Simulation summary

* Ca4YScSe6 (C2/m): DFT-PBEsol mean atomic volume 23.6 Å^3/atom
* half-Heusler TiPtGe (F-43m), -1% uniaxial strain along [001]: DFT-r2SCAN mean atomic volume 17.5 Å^3/atom
* Rh3AsP (I212121), +2.4% biaxial strain in the (100) plane: BEEF-vdW mean atomic volume 15.4 Å^3/atom
* orthorhombic As3 In4 N1 (Amm2, No. 38), (001) in-plane biaxial strain of -2.25%: DFT-PBEsol mean atomic volume 24.1 Å^3/atom
* Hf3RuIn2 (P4/mmm): PET-OMAD-S (machine-learned potential) mean atomic volume 19.7 Å^3/atom
* cubic ordered InSb0.25As0.75 (Pm-3m, No. 221): LAK mean atomic volume 25.8 Å^3/atom
* tetragonal Hf1 Li1 Ti1 (P4/nmm, No. 129): DFT-PBEsol mean atomic volume 18.9 Å^3/atom
* monoclinic ordered InSe0.25S0.75 (Cm, No. 8), (100) in-plane biaxial strain of +1%: PET-OMAD-S+D3(BJ) (machine-learned potential) mean atomic volume 25.8 Å^3/atom
* orthorhombic Co1 Pt1 W1 (Imm2, No. 44), +2% uniaxial strain parallel to [010]: OFR2 mean atomic volume 13.6 Å^3/atom
* orthorhombic Bi1 Cu2 Tl1 (Pmmn, No. 59): PET-OMat-S (machine-learned potential) mean atomic volume 21.3 Å^3/atom
* CaSn3PbS5 (Imm2): DFT-r2SCAN mean atomic volume 24.9 Å^3/atom
* orthorhombic ordered Si0.5Ge0.125Sn0.375 (Cmm2, No. 35), (001) in-plane biaxial strain of +1.5%: DFT-r2SCAN mean atomic volume 26.0 Å^3/atom
* Hf2WN3 (Immm): DFT-r2SCAN mean atomic volume 11.1 Å^3/atom
* trigonal ordered MoSe1.25Te0.75 (P3m1, No. 156): BEEF-vdW mean atomic volume 23.8 Å^3/atom
* monoclinic Pt5 Rh1 (C2/m, No. 12), +3.6% uniaxial strain parallel to [100]: DFT-PBEsol mean atomic volume 14.9 Å^3/atom
* tetragonal Ga2 Y1 Zn2 (I4/mmm, No. 139): AM05 mean atomic volume 17.6 Å^3/atom
* CuAuCdSiTe4 (I-4): PET-OMAD-S (machine-learned potential) mean atomic volume 28.8 Å^3/atom
* cubic Bi2 Pd1 (Pa-3, No. 205): DFT (LDA) mean atomic volume 25.0 Å^3/atom; vs lab value: Bi2 Pd1 (I4/mmm): volume = 24.46 Å³/atom (diffraction)
* rhombohedral Ba1 In1 Pd1 Sn1 (R3m, No. 160): DFT-r2SCAN mean atomic volume 29.5 Å^3/atom
* orthorhombic Nb1 Ni1 Ru1 W1 (Pmmm, No. 47): optPBE-vdW mean atomic volume 14.7 Å^3/atom
* trigonal Li1 Na1 O2 Zn1 (P3m1, No. 156): MACE-MPA-0 (machine-learned potential) mean atomic volume 11.3 Å^3/atom
* rhombohedral C1 Ga1 Re2 (R3m, No. 160): optPBE-vdW mean atomic volume 12.8 Å^3/atom
* orthorhombic Hg1 Se1 Te3 Zn3 (Pmm2, No. 25): DFT-r2SCAN mean atomic volume 28.5 Å^3/atom
* rhombohedral Cd1 Se2 Te2 Zn3 (R3m, No. 160): PET-OMat-S (machine-learned potential) mean atomic volume 28.2 Å^3/atom